Calculated properties

When the (01$\bar{1}$2) surface of NASICON Mo$_{2}$NaO$_{12}$P$_{3}$ is calculated with r2SCAN+rVV10 (remark: may be polar), the surface energy is 1.01 J/m2.
We ran r²SCAN on Ag$_{3}$O$_{6}$Zr$_{2}$ in No. 162 and found that its density is 5.24 g/cm³, its cohesive energy is 5.34 eV/atom and its states at Fermi level is 0.406 per eV per atom.
When Te3S2O15 in P-1 is calculated with HSE, the calculated least direct gap is 2.04 eV.
When AsLaTeYb in No. 123 (face: (0 0 1)) is calculated with r2SCAN+rVV10, the share of the equilibrium shape on {001} is 38 %.
When Cs$_{2}$O$_{12}$Sb$_{4}$Sr in No. 148 is calculated with a learned potential, on slabs that it relaxed and DFT didn't, the mean surface energy of the equilibrium shape, from slabs that a learned potential relaxed and DFT didn't is 0.21 J/m², the share of the equilibrium shape on its main form of face, from slabs that a learned potential relaxed and DFT didn't is 84 %, the flatness of the equilibrium shape, from slabs that a learned potential relaxed and DFT didn't is 9.49, the elongation of the equilibrium shape, from slabs that a learned potential relaxed and DFT didn't is 1 and the sphericity of the equilibrium shape, from slabs that a learned potential relaxed and DFT didn't is 0.45.
We ran r2SCANh on RaZn7Sc16O32 in Cm and found that its formation energy is -3.23 eV/atom.
When BeSi$_{2}$Te in No. 160 is calculated with r2SCAN+rVV10, the formation energy is -0.08 eV/atom.
When a neutral N monovacancy in N$_{5}$ReTi$_{4}$ in No. 87 is calculated with r²SCAN, the change of the net moment by a vacancy is 0.00 μB.
When substitutional B on the Si site in AlCsSi$_{4}$Te$_{10}$ in No. 82 is calculated with r2SCAN, against HSE06's band edges, the defect's acceptor level, above the valence-band top is 1.01 eV and the defect's deepest level, from the nearer band edge is 1.01 eV.
When Be$_{2}$O$_{7}$SiY$_{2}$ in No. 15 is calculated with an estimate of Ce³⁺'s light (r2SCAN+U ΔSCF and a learned potential's force constants) (remark: in a strongly distorted host), the estimated Stokes shift of Ce³⁺ is 0.53 eV and the estimated width of each of Ce³⁺'s two emission bands at 300 K is 305 meV.
When rhombohedral boron nitride is calculated with r2SCAN+rVV10, the barrier to sliding is 0.97 meV/Å² and the barrier to sliding, at the harder gap if there are two is 0.97 meV/Å².
We ran r²SCAN on LuPd7 in Fm-3m and found that its net magnetic moment is 0.00 μB/atom.
We ran r²SCAN on AgCu$_{3}$Th$_{2}$ in No. 191 and found that its bulk modulus is 98 GPa.
We ran r2SCAN+rVV10 on Ca3SnTe4 in Pm-3m and found that its density is 4.87 g/cm³, its energy above competing phases is 6 meV/atom and its cohesive energy is 4.03 eV/atom.
We ran HSE on Al$_{15}$NbO$_{40}$Ti$_{8}$ in No. 6 (ISPIN = 1) and found that its formation energy is -3.11 eV/atom.
We ran r²SCAN on monoclinic gadolinium(III) oxide and found that its volume is 14.5 Å³/atom. Experiment gives Gd2O3 (Ia-3) a volume of 15.80 Å³/atom (293 K, diffraction).
We ran r²SCAN on VNiPd in Pmmn and found that its formation energy is -0.23 eV/atom.
When ordered In$_{0.5}$Ga$_{0.5}$As in No. 216 is calculated with HSE, the calculated band gap is 0.50 eV. As measured, In0.5Ga0.5As (alloy) has a band gap of 0.8 eV (polycrystal, 100 K, direct, n = 5e16 to 2.5e18 cm-3, photoconductivity).
When Co$_{2}$Cr$_{3}$O$_{12}$ in No. 60 is calculated with r²SCAN, the density is 4.17 g/cm³, the energy above competing phases is 9 meV/atom and the cohesive energy is 4.75 eV/atom.
We ran r²SCAN on Hf$_{2}$In$_{2}$N in No. 194 and found that its energy above competing phases is 37 meV/atom and its states at Fermi level is 0.38 per eV per atom.
When AsPd$_{6}$Si$_{2}$ in No. 189 is calculated with r²SCAN, the bulk modulus is 173 GPa.
When B$_{8}$Pb$_{2}$Sc$_{3}$Ta$_{2}$ in No. 187 is calculated with r2SCAN, with faces that a learned potential relaxed and DFT didn't, the formation energy of a 5 nm particle, from slabs that a learned potential relaxed and DFT didn't is -0.602 eV per atom.
We ran r²SCAN on a neutral O monovacancy in Hg$_{2}$Ir$_{2}$O$_{7}$ in No. 227 (oxygen-rich environment) and found that its formation energy is 0.94 eV.
We ran HSE06+D3 on CaPt$_{17}$S$_{36}$ in No. 10 and found that its density is 7.54 g/cm³ and its energy above competing phases is 61 meV/atom.